Calculations on hexagonal perovskite RbNiCl3 ((0001) in-plane biaxial strain of -3%, no out-of-plane cell relaxation) with HSE06 yield a highest spin magnetic moment among all atomic sites of 1.617 μB. In the lab, unstrained RbNiCl3 (P63/mmc) shows an ordered moment of 1.6 μB (for Ni, extrapolated to 0 K).
Calculations on CrBr2 (space group P4_2/mnm, no. 136) with vdW-DF-C09 yield a highest spin magnetic moment among all atomic sites of 3.740 μB.
Calculations on Cu2CoVF7 (space group Imma, no. 74) with PBE+U yield a highest spin magnetic moment among all atomic sites of 2.800 μB.
With PBE, we obtain for MnSbSe2I (space group C2/m, no. 12) (FM) a highest spin magnetic moment among all atomic sites of 4.316 μB.
Calculations on CdCl2-type NiCl2 ((0001) biaxial strain, ε = -1%) with HSE06 yield a highest spin magnetic moment among all atomic sites of 1.629 μB. As measured, unstrained NiCl2 (CdCl2 type, R-3m) has an ordered moment of 2.11 μB (for Ni).
With PBE+U, we obtain for GdY2Ni3Ga (space group Cmcm, no. 63) a highest spin magnetic moment among all atomic sites of 6.950 μB.
With LDA, we obtain for BaFe2TiO6 (space group R3, no. 146) a highest spin magnetic moment among all atomic sites of 3.414 μB.
With PBEsol, we obtain for La2RuAlO6 (space group P4/mmm) (at 1.5 GPa) (remark: doubtful) a highest spin magnetic moment among all atomic sites of 0.168 μB.
With PBE+U, we obtain for GdIr2Ga3 (space group Cmcm, no. 63) a highest spin magnetic moment among all atomic sites of 6.920 μB.
Calculations on Ca2NiMoO6 (space group Fm-3m, no. 225) with PBE+U yield a highest spin magnetic moment among all atomic sites of 1.780 μB.
With PBE+U, we obtain for NaMnNO4 (space group Pnma, no. 62) a highest spin magnetic moment among all atomic sites of 4.620 μB.
Calculations on half-Heusler TbNiSb (space group F-43m) with HSE03 yield a highest spin magnetic moment among all atomic sites of 6.033 μB.
Calculations on PbFe2TiO6 (space group R3) with PBE yield a highest spin magnetic moment among all atomic sites of 3.893 μB.
Calculations on NiAlF5 (space group C2/m) (+0.8% biaxial strain in the (001) plane) with PBEsol yield a highest spin magnetic moment among all atomic sites of 1.702 μB, a strain energy E_s of 0.793 meV/atom and an average in-plane stress (σ_xx + σ_yy)/2 (tensile > 0) of 2.185 GPa.
Calculations on CaMn2As2O8 (space group R-3, no. 148) with r2SCAN yield a highest spin magnetic moment among all atomic sites of 4.580 μB.
Calculations on V2NiP3 (space group C2/m, no. 12) with PBE yield a highest spin magnetic moment among all atomic sites of 0.000 μB.
With r2SCAN, we obtain for CuFeTaO4 (space group P4322) a highest spin magnetic moment among all atomic sites of 3.650 μB.
Calculations on Ba3Sn2RuO9 (space group P-3m1, no. 164) with PBE yield a highest spin magnetic moment among all atomic sites of 1.357 μB.
With rSCAN, we obtain for CdMnTe2 (space group Cm, no. 8) ([100]–[010] shear strain: +0.75%) a highest spin magnetic moment among all atomic sites of 4.213 μB.
With HSE06, we obtain for NaVO2 (space group C2/m, no. 12) a highest spin magnetic moment among all atomic sites of 1.526 μB. As measured, it has an ordered moment of 0.98 μB (powder, for V).
Calculations on GdMn6Ge6 (space group P6/mmm, no. 191) with PBE+U yield a highest spin magnetic moment among all atomic sites of 7.020 μB.
With PBE+U, we obtain for Mg16Eu2Pt7 (space group Cmmm) a highest spin magnetic moment among all atomic sites of 6.740 μB.
Calculations on CaHgFeF6 (space group P-31c, no. 163) with r2SCAN yield a highest spin magnetic moment among all atomic sites of 4.260 μB.
Calculations on Cr5Fe3O14 (space group P31m, no. 157) with r2SCAN yield a highest spin magnetic moment among all atomic sites of 3.670 μB.